Simulation summary

Experiment gives Bi2Ga4O9 (Pbam) a bulk modulus of 102 GPa (synchrotron powder XRD in diamond anvil cell).
Task: estimate the DFT (r2SCAN) result for Bi₂Ga₄O₉ (Pbam).
Answer: bulk elastic modulus 104 GPa

Task: estimate the DFT (r2SCAN) result for LaTaO4 (Pna21).
Answer: bulk elastic modulus 154 GPa

Q: What does DFT (r2SCAN) give for BaZnGe₃ (I4mm)?
A: The bulk elastic modulus is 58 GPa.

Q: What does r2SCAN+rVV10 give for Bi₂SeS₂ (Pnma)?
A: The bulk elastic modulus is 36 GPa.

Q: What does DFT (r2SCAN) give for SrMgZnN2 (P3m1)?
A: The bulk elastic modulus is 111 GPa.

Task: estimate the r2SCAN+rVV10 result for Si₃As₂S₃ (Imm2).
Answer: bulk elastic modulus 44 GPa

Task: estimate the DFT-PBEsol result for NaLaFe₆Pd₂Sb₂₄ (R3̄).
Answer: bulk elastic modulus 96 GPa

Q: What does DFT-PBEsol give for LiPtAl₂ (Fm3̄m)?
A: The bulk elastic modulus is 134 GPa.

In the lab, MgF2 (Pa-3) shows a bulk modulus of 123 GPa (PdF2 type).
Task: estimate the DFT (r2SCAN) result for pyrite-type magnesium fluoride.
Answer: bulk elastic modulus 116 GPa

Task: estimate the DFT (r2SCAN) result for MgTiSb₂O₈ (Cmmm).
Answer: bulk elastic modulus 191 GPa

Q: What does DFT (r2SCAN) give for K₂LaAg(BO₃)₂ (P2₁/c)?
A: The bulk elastic modulus is 60 GPa.

Q: What does r2SCAN+U give for Mg2MnNb2O8 (C2/c)?
A: The bulk elastic modulus is 143 GPa.

Q: What does DFT (r2SCAN) give for SmReCo (Imma)?
A: The bulk elastic modulus is 138 GPa.

Experiment gives Mg2GeO4 (Pnma) a bulk modulus of 120 GPa (Brillouin spectroscopy).
Q: What does DFT (r2SCAN) give for Mg₂GeO₄ (magnesium orthogermanate) (Imma)?
A: The bulk elastic modulus is 163 GPa.

Q: What does r2SCAN+rVV10 give for Ca₂Sn₃O₈ (R3̄m)?
A: The bulk elastic modulus is 125 GPa.

Task: estimate the r2SCAN+U result for Sr₃Fe₂Si₃O₁₂ (Ia3̄d).
Answer: bulk elastic modulus 149 GPa

Q: What does DFT (r2SCAN) give for MgCuSi (P6₃/mmc)?
A: The bulk elastic modulus is 83 GPa.

Q: What does DFT-PBEsol give for ZnGa₂Al₃ (P3̄m1)?
A: The bulk elastic modulus is 73 GPa.

Task: estimate the r2SCAN+U result for MgRh2TiO6 (R3).
Answer: bulk elastic modulus 206 GPa

Q: What does DFT (r2SCAN) give for Tc7H (R-3)?
A: The bulk elastic modulus is 316 GPa.

Task: estimate the DFT (r2SCAN) result for ZnAl (P6₃/mmc).
Answer: bulk elastic modulus 89 GPa

Task: estimate the DFT-PBEsol result for ThFe₂Si₂ (I4/mmm).
Answer: bulk elastic modulus 168 GPa

Task: estimate the r2SCAN+rVV10 result for NF3 (P-1).
Answer: bulk elastic modulus 10 GPa

Q: What does DFT (r2SCAN) give for ZnSc₈Hf₆N₁₅ (R3m)?
A: The bulk elastic modulus is 228 GPa.

Q: What does DFT-PBEsol give for HfRhSi (P6̄2m)?
A: The bulk elastic modulus is 207 GPa.

Task: estimate the DFT (r2SCAN) result for Sn₅TeS₄ (Cmc2₁).
Answer: bulk elastic modulus 20 GPa

Task: estimate the r2SCAN+rVV10 result for GeNbTe (P4/nmm).
Answer: bulk elastic modulus 56 GPa

Task: estimate the r2SCAN+U result for FeAl2V3O12 (C2/m).
Answer: bulk elastic modulus 164 GPa

Task: estimate the DFT (r2SCAN) result for TiAuIn (F4̄3m).
Answer: bulk elastic modulus 118 GPa

Task: estimate the DFT (r2SCAN) result for NaCaBi (F4̄3m).
Answer: bulk elastic modulus 27 GPa

In the lab, MnS (Fm-3m) shows a bulk modulus of 81 GPa (alabandite, XRD under pressure).
Q: What does r2SCAN+rVV10 give for alpha-manganese monosulfide?
A: The bulk elastic modulus is 87 GPa.

Task: estimate the r2SCAN+D4 result for Ta₂Nb₂C₃S₂ (P3̄m1).
Answer: bulk elastic modulus 108 GPa